Calculated properties

formula	symmetry	system	theory	remark	result	experimental value
BiPO4	Cmcm	-	PET-MAD-S 1.6 (machine-learned potential)	-	mean atomic volume 13.4 Å3/atom	BiPO4 (P21/m): volume = 13.44 Å³/atom (diffraction)
TiCo2Al2	#107	(110) surface, 4.0 Å thin film	DFT-PBEsol	-	surface energy per unit area 2.14 J m⁻²	-
HfSnS4	C2/m	sheet, 1 layer	DFT-PBEsol	doubtful: it includes the strain energy of another functional's geometry	formation energy -0.94 eV per atom	-
ordered Si1.5Ge0.5C	#5	(100) surface, 14.9 Å thin film	DFT-PBEsol	-	surface energy per unit area 1.48 J m⁻²	-
Li4Na2HgPb	#123	-	revTPSS	doubtful: it includes the strain energy of another functional's geometry	ΔH_mix relative to Li2NaPb (Fm-3m) and Li2NaHg (Fm-3m) -0.215 meV atom⁻¹	-
Fe5Ni2	#12	(100) surface, 4.1 Å thin film	DFT-PBEsol	-	magnetic moment 2.13 Bohr magnetons per atom	-
NbMoS4	#8	two-dimensional (2D) nanosheet, N = 2 layers	PBE+D3(BJ)	-	average DOS within approximately ±0.2 eV of the Fermi level 0.492 states/eV per atom	-
2H-WSSe	P63mc	neutral Se vacancy, 24-atom cell	PBE0@PBE	-	theoretical maximum gap around the Fermi energy 1.575 eV; theoretical ε(lowest unoccupied) − ε(highest occupied) 1.575 eV	WSSe (P3m1): optical gap = 1.84 eV (film, 1 layer, photoluminescence band centre)
MgZn3O4	Amm2	neutral Zn vacancy (site 1 of 2), 32-atom cell	DFT-PBEsol	doubtful: the moment doesn't fit the electron count, so bands are partly filled on this k-mesh	theoretical maximum gap around the Fermi energy 1.255 eV; theoretical ε(lowest unoccupied) − ε(highest occupied) 0.000 eV	Mg0.25Zn0.75O (alloy, wurtzite, P63mc): band gap = 3.8 eV (film, 300 K, optical absorption)
NiSn	#62	(110) surface, 9.6 Å thin film	r2SCAN+rVV10	-	surface energy per unit area 1.67 J m⁻²	-
magnesium metastannate	#155	-	MACE-MPA-0 (machine-learned potential)	-	formation energy -2.23 eV per atom	-
cubic perovskite KNiF3	Pm-3m	-	DFT-PBE	not the ground state; doubtful	theoretical ε(lowest unoccupied) − ε(highest occupied) 0.754 eV	-
Cd2AsBr	#160	two-dimensional (2D) nanosheet, N = 3 layers	DFT (LDA)	doubtful	E_vac − E_F 5.00 eV	-
TiNiSi2	#25	-	DFT-PBE	-	average DOS within approximately ±0.4 eV of the Fermi level 0.530 states/eV per atom	-
ordered AlSe0.75S0.25	#156	Fe_Al center (site 2 of 4), 1 out of 16	PBE0	doubtful	theoretical maximum gap around the Fermi energy 1.451 eV; total magnetic moment per cell 3 μ_B	-
titania	#180	(11-20) surface, 9.5 Å thin film	DFT-PBEsol	-	average nearest-neighbor distance ⟨d_NN⟩ 1.818 Å; distance between the top and bottom atomic planes of the slab 6.937 Å; minimum atomic pair distance r_min 1.801 Å	-
SnGe5S3Se3	-	two-dimensional (2D) nanosheet	DFT-PBE	doubtful: the k-points may have missed a band edge, or a crossing of bands	electron affinity χ 3.42 eV	-
Se2S	#5	-	r2SCAN+D3(BJ)	-	CBM effective mass 0.22 m0	-
ordered Mo0.5W0.5Si2	#65	(100) surface, 6.8 Å thin film	DFT (r2SCAN)	-	average DOS within approximately ±0.2 eV of the Fermi level 0.578 states/eV per atom	-
ordered In0.4Ga0.2Al0.4P	#160	(11-20) surface, 4.0 Å thin film	LAK	-	electron affinity χ 3.52 eV	-
CaCuP	#194	-	PET-MAD-S 1.6 (machine-learned potential)	-	mean atomic volume 18.3 Å3/atom	-
ε-iron monosilicide	-	-	DFT (r2SCAN)	-	unit-cell edge length a 4.405 Å	a = 4.482 Å
L12 PtAu3	#221	(111) surface, 7.0 Å thin film	WC	doubtful: the k-mesh, or the interpolation on it, may be too coarse	average DOS within approximately ±0.2 eV of the Fermi level 0.417 states/eV per atom	-
Fe4Co	#12	(100) surface, 17.1 Å thin film	DFT-PBEsol	-	average nearest-neighbor distance ⟨d_NN⟩ 2.389 Å; distance between the top and bottom atomic planes of the slab 15.85 Å; minimum atomic pair distance r_min 2.311 Å	-